Simulation summary

1. wurtzite GaSb (P63mc, no. 186): DFT-PBEsol (remark: without LO-TO splitting) highest phonon wavenumber at q = 0 (without LO–TO splitting) 220 cm^-1; vs measured: GaSb (F-43m): highest zone-centre phonon = 226 cm⁻¹ (by Raman scattering, on a bulk sample)
2. ordered SnS0.5Te0.5 (R-3m, no. 166), constrained to the Pb2STe lattice: DFT-r2SCAN (remark: without LO-TO splitting) highest phonon wavenumber at q = 0 (without LO–TO splitting) 193 cm^-1
3. SbNO (Cc, no. 9), biaxially strained by +1% in the (001) plane, cell otherwise fixed: PET-OMat-S (machine-learned potential) (remark: without LO-TO splitting) highest phonon wavenumber at q = 0 (without LO–TO splitting) 813 cm^-1
4. Cu2CrS4 (I-42m, no. 121), pressurized to 4 GPa: DFT (LDA) (remark: without LO-TO splitting) highest phonon wavenumber at q = 0 (without LO–TO splitting) 498 cm^-1